Computed values

Nb5Se2S2 in C2/m
functional: r²SCAN+rVV10
K<sub>0</sub>: 136 GPa

tetragonal thallium indium telluride in I4/mcm
functional: HSE06
computed E<sub>gap</sub>: 0.95 eV
measured: band gap = 0.86 eV (indirect)

CoMn2O4 in I41/amd, start: r²SCAN
functional: DFT (r²SCAN)
band gap of the r2SCAN starting point for G0W0: 0.92 eV

orthorhombic Ba<sub>2</sub>Pd in Pnma
functional: r²SCAN
E<sub>form</sub>: -0.37 eV atom⁻¹

CaNd63 in Fm-3m
functional: r²SCAN
V/N: 35.6 Å3/atom

Ca3Fe2Re2O12 in P1, interstitial O
functional: r²SCAN+U
interstitial oxygen binding energy: -0.49 eV
relaxation volume Ω<sub>rel</sub> of an interstitial oxygen atom: 4.2 Å³
change in total magnetization of the cell upon insertion of one O atom: 0.00 μB
magnitude of the volume change on inserting one O atom: 4.24 Å³

monoclinic Ge<sub>16</sub>Hf<sub>15</sub>Li in Cm, no spin
functional: r²SCAN
V/N: 18.1 Å3/atom

rhombohedral Ca<sub>3</sub>CoMnO<sub>6</sub> in R-3c
functional: HSE06
computed minimum vertical gap between the valence and conduction bands: 3.73 eV
measured: Ca3CoMnO6 (R-3c): band gap = 1.73 eV (film, UV-visible absorption)

Mg3Ga2O6 in I4/mmm
functional: r²SCAN
magnetic moment per atom: 0.00 μ_B/atom

Mg₂BN₂Cl in C2/c, monoclinic
functional: the study of doping limits (r²SCAN, against HSE06's band edges)
upper limit of the Fermi level under n-type doping, measured down from the CBM: -0.51 eV
lowest Fermi level attainable by p-type doping, referenced to the VBM: 2.06 eV

3R-CuO<sub>2</sub>Y
functional: HSE06
ρ: 5.00 g/cc
ΔE vs. competing phases: -16 meV per atom

trigonal SnTe<sub>2</sub>Tl in P-3m1, (01-11) facet
functional: r²SCAN+rVV10
vacuum work function: 4.58 eV

Ce3Zr5O16 in C222
functional: r²SCANh
computed E<sub>gap</sub>: 3.08 eV

monoclinic Ag<sub>16</sub>BCa<sub>7</sub>Se<sub>16</sub> in Cm
functional: HSEsol
magnetic moment per atom: 0.00 μ_B/atom

monoclinic F<sub>2</sub>OTe in P2<sub>1</sub>
functional: r²SCAN+rVV10
K<sub>0</sub>: 29 GPa

Li5Ga4 in P-3m1, (0001) surface
functional: r²SCAN
remark: on (0001), O next to Li, H to Ga and Li
dissociation barrier of adsorbed H<sub>2</sub>O (r2SCAN): 0.36 eV
energy of the H<sub>2</sub>O dissociation transition state with the r2SCAN functional: -0.279 eV